First-principles data

When Sb (Fm-3m) is measured, the volume is 24.49 Å³/atom (diffraction). fcc elemental antimony in Fm-3m, No. 225 was studied in GGA-PBE, where its atomic volume equals 27.8 A^3/atom.